Simulation summary

SCAN run on monoclinic HfVSi2O7 (No. 5), under an applied pressure of 4.5 GPa finished: largest single-site spin moment (m_max) = 2.633 Bohr magnetons
PET-OMat-S (machine-learned potential) run on tetragonal YBaCuFeO5 (No. 99), under uniaxial strain of +2% in the [001] direction (remark: not the ground state; without LO-TO splitting) finished: highest Γ-point phonon frequency = 600 cm^-1 [lab value: unstrained YBaCuFeO5 (alloy, P4/mmm): highest zone-centre phonon = 675 cm⁻¹ (300 K, Raman)]
r2SCAN run on triclinic RbICl (No. 2) finished: volume per atom = 41.4 Å3/atom
PBEsol run on monoclinic HgSb2Se2Cl2 (No. 12), +1.6% (001) biaxial strain (remark: without LO-TO splitting) finished: highest Γ-point phonon frequency = 201 cm^-1
vdW-DF3-opt2 run on rhombohedral SrPd (No. 166) finished: formation energy from the elements = -0.47 eV atom⁻¹
HSE06 run on tetragonal Mn3SnAs (No. 115) finished: net magnetic moment μ = 0.00 μB/atom
r2SCAN run on CdZn2Se2Te (P3m1) finished: effective mass of electrons = 0.09 m_e
PBEsol run on CaCd2La (Fm-3m) finished: elastic stiffness coefficient c44 = 33.16 GPa, isotropic Poisson ratio (VRH) = 0.283, polycrystalline longitudinal sound velocity = 3.561 km s⁻¹, speed of sound (shear waves, polycrystal) = 1.959 km s⁻¹, Debye characteristic temperature from elastic data = 214.5 K
r2SCAN run on cubic Sc4Sb3Se (No. 221) finished: resistivity ρ at 300 K = 28.8 micro-ohm cm
r2SCAN run on IrGe (P213) finished: DOS within ~0.2 eV of E_F = 0.167 states/eV per atom
MACE-MPA-0 (machine-learned potential) run on Nb2Ni (I4/mcm), +0.8% biaxial strain in the (100) plane finished: lowest zone-center optical phonon frequency (negative if imaginary) = 105.6 cm^-1
r2SCAN run on tetragonal AlBN2 (No. 115), +0.75% (110) biaxial strain finished: strain energy = 1.250 meV atom⁻¹, direction-averaged in-plane stress σ_ip (positive for tension) = 3.572 GPa
r2SCAN run on W2TaSi2C5 (P3m1) (remark: without LO-TO splitting) finished: highest Γ-point phonon frequency = 776 cm^-1
HSE06 run on tetragonal Zr8Si3Ge (No. 89) finished: DOS within ~0.4 eV of E_F = 0.353 states/eV per atom
HSE06 run on Y2ZnIn (P4/mmm), -1.2% uniaxial strain along [001] finished: volume per atom = 24.6 Å3/atom
PBEsol run on tetragonal MgZnGeSe4 (No. 82), in the ZnCdGeSe4 lattice finished: lowest zone-center optical phonon frequency (negative if imaginary) = 65.67 cm^-1, average ε_∞ = 6.671, long-wavelength index of refraction (isotropic average) = 2.583, extraordinary minus ordinary refractive index = 0.078
PBEsol+SOC run on ZnZr3N4 (I4/mmm) finished: DOS within ~0.2 eV of E_F = 0.238 states/eV per atom
vdW-DF2 run on tetragonal LaTi2Ir2 (No. 139) finished: DOS within ~0.2 eV of E_F = 1.036 states/eV per atom
r2SCAN run on orthorhombic Sc2AgGa3 (No. 25), under an applied pressure of 4 GPa finished: lattice parameter a = 3.161 Å, lattice parameter b = 4.365 Å, c-axis length = 7.511 Å, crystal density = 6.521 g/cm³, average nearest-neighbour interatomic distance = 2.634 Å, relative change in volume ΔV/V_0 = -4.009 %
PBEsol run on rhombohedral MgSnTe2 (No. 166) finished: DOS within ~0.2 eV of E_F = 0.027 states/eV per atom
PET-OMat-S (machine-learned potential) run on Ni4MnCu3 (Fmm2) finished: volume per atom = 11.4 Å3/atom
r2SCAN run on theta-MnN, under uniaxial strain of -3% in the [110] direction finished: theoretical band gap = 0.00 eV
r2SCAN run on Al2PAs (R3m), +2.25% biaxial strain in the (0001) plane, other dimensions held finished: theoretical band gap = 1.81 eV
GFN1-xTB (tight binding) run on orthorhombic Si2Ge3C (No. 44) finished: lowest zone-center optical phonon frequency (negative if imaginary) = 73.63 cm^-1